BEEF-vdW predicts that Nb3Au (Pm-3n) has a net moment of 0.00 μB per atom.
evGW0 predicts that BaAl4Se7 (Pc) (on the r2SCAN+rVV10 structure) has a calculated band gap of 4.30 eV.
vdW-DF2 predicts that KAl3(SO4)2(OH)6 (R-3m) has an elastic constant C33 of 69.2 GPa, an elastic constant C44 of 41.8 GPa and an elastic constant C66 of 62.8 GPa.
r²SCAN+rVV10, corrected for spin-orbit coupling predicts that Cs2Hg6S7 (P42nm) has an energy of formation of -0.55 eV per atom.
vdW-DF2 gives layered Cs3Sb2I9 a lattice constant a of 8.709 Å and a lattice constant c of 10.787 Å. Measurements on it find a = 8.46, c = 10.398 Å (X-ray diffraction).
LC-ωPBE predicts that alpha-MgH2 (P42/mnm) (on the r2SCAN structure) has a calculated band gap of 9.96 eV.
revTPSS gives Zn2In2S5 (R3m) a lattice constant a of 3.886 Å and a lattice constant c of 45.758 Å. As measured, Zn2In2S5 (R3m) has a = 3.85, c = 46.27 Å (IIIa, 300 K).
r²SCAN+D3 gives hcp Gd (P63/mmc) an elastic constant C33 of 80.4 GPa, an elastic constant C44 of 23.6 GPa and an elastic constant C66 of 25.6 GPa. Measurements on it find a C33 of 71.2 GPa (hexagonal, single crystal, 298 K) and a C44 of 20.8 GPa (single crystal).
vdW-DF-cx gives NaCl-type YbAs a volume of 23.4 Å³ per atom. Experiment gives it a volume of 23.12 Å³/atom (diffraction).
PBE+D3 gives rock salt ScN a lattice constant a of 4.471 Å. In experiments on ScN (Fm-3m), a = 4.44 Å (diffraction).
MACE-MPA-0 (a learned potential that was trained on PBE), at its own relaxed structure and not DFT's gives LaPt (Cmcm) an energy of formation of -1.20 eV per atom. When it is measured, the formation enthalpy is -1.03 eV/atom (298 K, high temperature calorimetry).
HSE06 gives YVO4 (I41/amd) a calculated least direct gap of 4.59 eV. Measurements on it find a band gap of 3.8 eV (zircon, single crystal, optical absorption and reflectance).
rVV10 predicts that rock salt TaC (Fm-3m) has an elastic constant C33 of 692 GPa, an elastic constant C44 of 167 GPa and an elastic constant C66 of 167 GPa. Measurements on it find a C44 of 190 GPa (B1, single crystal, neutron data).
PBE predicts that rock salt AgCl has an energy of formation of -0.44 eV per atom. Measurements on it find a formation enthalpy of -127.1 kJ/mol (chlorargyrite, 298.15 K).
revPBE+D3 gives LaRhO3 (Pnma) an energy of formation of -2.08 eV per atom.
vdW-DF-cx gives phenakite-type Li2BeF4 a volume of 11.3 Å³ per atom. Measurements on Li2BeF4 (R-3) find a volume of 10.82 Å³/atom (diffraction).